HSE06@PBE predicts that an atomically thin sheet of PtTe$_2$ has a conduction band minimum below the vacuum level of 3.90 eV.
MACE-MPA-0 (machine-learned potential) predicts that InSbSTe$_2$ (space group Pm, No. 6) (remark: without LO-TO splitting) has a highest optical phonon frequency at Γ of 218 cm⁻¹.
MS2 gives ordered Sn$_{0.25}$Ge$_{0.625}$Si$_{0.125}$ (space group P3m1, No. 156) a calculated VBM–CBM gap of 0.00 eV.
r2SCAN gives Ag$_3$Bi$_2$SbSe$_6$ (space group P$\bar{3}$m1, No. 164) an E$_{form}$ of -0.28 eV atom⁻¹.
PET-OMat-S (machine-learned potential) predicts that CuCrS$_2$ (space group P$\bar{3}$m1, No. 164) has an elastic stiffness c11 of 151.0 GPa, an elastic stiffness c12 of 57.68 GPa, an elastic stiffness c13 of 64.96 GPa, an elastic stiffness c33 of 172.5 GPa and an elastic stiffness c44 of 2.15 GPa.
r2SCAN gives LaCuOSe (space group P4/nmm, No. 129) an electron effective mass of 0.57 m0.
PBE+D3(BJ) gives SnAl$_2$ (space group P$\bar{3}$m1, No. 164) a volume of 19.9 Å3/atom.
GFN1-xTB (tight binding) gives B6N5As (space group Cm) a volume of 10.8 Å3/atom.
PBE+U predicts that Sb$_2$Fe$_2$Ga$_2$O$_9$ (space group Pbam, No. 55) has a magnetic moment per atom of 0.00 μ_B/atom.
PBE gives Fe$_2$Co$_2$BC (space group Pm, No. 6) (+3% axial strain in the [100] direction) a magnetic moment per atom of 0.74 μ_B/atom.
rSCAN predicts that TiCr2Ge6 (space group C222) has an electronic DOS in a window of about ±0.2 eV centered on the Fermi energy of 0.433 states/eV per atom, a spin polarization P close to the Fermi level of 13.70 % and a largest local spin magnetic moment μ$_{spin}$ of 2.227 Bohr magnetons.
rev-vdW-DF2 predicts that GeBr$_4$ (space group P2$_1$/c, No. 14) (under 2 GPa) (remark: doubtful) has a hole conductivity effective mass (directional harmonic mean) of 0.946 m0.
PBE gives CoNiPtSi6 (space group P3m1, #156) an electronic DOS in a window of about ±0.2 eV centered on the Fermi energy of 0.194 states/eV per atom.
PBEsol predicts that β-Co (under 10 GPa) has a unit-cell edge length a of 3.434 angstrom, a mass per unit volume of 9.668 g cm⁻³, an average nearest-neighbor distance of 2.428 angstrom, a smallest first-neighbour distance of cobalt of 2.428 angstrom, a longest Co bond length in the first coordination shell of 2.428 angstrom and a relative volume change of -3.570 %. As measured, Co (Fm-3m) at ambient pressure has a = 3.544 Å (diffraction). As measured, Co (fcc, Fm-3m) at ambient pressure has a density of 8.8 g/cm³ (298 K).
HSE06 predicts that Sc5BN6 (space group P3m1) has a calculated VBM–CBM gap of 2.49 eV.
PBE predicts that ScPb2TaO6 (space group Amm2) (+4.5% biaxial strain in the (100) plane) has a hole conductivity effective mass (directional harmonic mean) of 0.686 m0 and a mean in-plane stress σ$_∥$ (positive = tensile) of 4.269 GPa.
HSE06@PBE gives InAl2P3 (space group Pmm2) (-1.2% biaxial strain in the (010) plane) a calculated lowest direct bandgap of 2.129 eV.
r2SCAN predicts that Ga$_2$InSbAs$_2$ (space group P3m1, No. 156) has a mass per unit volume of 5.440 g cm⁻³, an average nearest-neighbor distance of 2.548 angstrom, a unit-cell edge length a of 4.214 angstrom, a lattice parameter c of 10.44 angstrom and an average In-site bond length (4 nearest neighbors) of 2.703 angstrom.
LDA gives ordered CdSe$_{0.5}$Te$_{0.5}$ (space group P3m1, No. 156) (under 4 GPa) a calculated VBM–CBM gap of 0.17 eV.
PET-OMat-S (machine-learned potential) predicts that SrAl$_4$ (space group I4/mmm, No. 139) has a volume of 22.3 Å3/atom.
PBE predicts that Zn4InGaO7 (space group P63/mmc) (-2.4% biaxial strain in the (0001) plane) has a volume of 11.9 Å3/atom.
PBE gives an atomically thin sheet of ordered Ta$_{0.5}$Nb$_{0.5}$Te$_{0.25}$Se$_{1.75}$ an electronic DOS in a window of about ±0.2 eV centered on the Fermi energy of 0.639 states/eV per atom.
PBE gives PdNi3Si2 (space group P-3m1) a unit-cell edge length a of 3.947 angstrom, a lattice parameter c of 5.294 angstrom, a mass per unit volume of 7.874 g cm⁻³ and an average nearest-neighbor distance of 2.389 angstrom.
r2SCAN gives Cd$_3$In$_2$SiO$_8$ (space group Cm, No. 8) (remark: doubtful: it includes the strain energy of another functional's geometry) an E$_{form}$ of -1.57 eV atom⁻¹.
r2SCANh gives Na$_3$PaF$_8$ (space group I4/mmm, No. 139) (+1.2% axial strain in the [001] direction) a calculated lowest direct bandgap of 6.075 eV.
GLLB-SC predicts that LiIO3 (space group P63) (-1% biaxial strain in the (0001) plane) has a calculated VBM–CBM gap of 5.67 eV. In the lab, unstrained LiIO3 (P63) shows a band gap of 4.37 eV (room-temperature experimental gap).
r2SCAN predicts that SrZrO3 (space group Imma) (-2.4% biaxial strain in the (001) plane) has a calculated lowest direct bandgap of 4.145 eV.
SevenNet-l3i5+D3(BJ) (machine-learned potential) gives InGaSSe (space group Pm) (remark: without LO-TO splitting) a highest optical phonon frequency at Γ of 302 cm⁻¹.
PBEsol gives Sb2Se (space group Cmce) (at 6 GPa) an electronic DOS in a window of about ±0.4 eV centered on the Fermi energy of 0.472 states/eV per atom.
PBE gives NaNiSe2 (space group C2/c) an electronic DOS in a window of about ±0.2 eV centered on the Fermi energy of 0.769 states/eV per atom.
PBE gives Cu$_2$SnPAs (space group P4mm, No. 99) a mass per unit volume of 5.782 g cm⁻³, an average nearest-neighbor distance of 2.531 angstrom, a unit-cell edge length a of 3.770 angstrom, a lattice parameter c of 7.108 angstrom and an average Sn-site bond length (5 nearest neighbors) of 2.878 angstrom.
PBEsol predicts that CsCl-type ScAl has a unit-cell edge length a of 3.344 angstrom, a mass per unit volume of 3.194 g cm⁻³, an average nearest-neighbor distance of 2.896 angstrom, a smallest first-neighbour distance of scandium of 2.896 angstrom and a longest Sc bond length in the first coordination shell of 2.896 angstrom. Measurements on it find a = 3.45 Å (CsCl type, 298 K).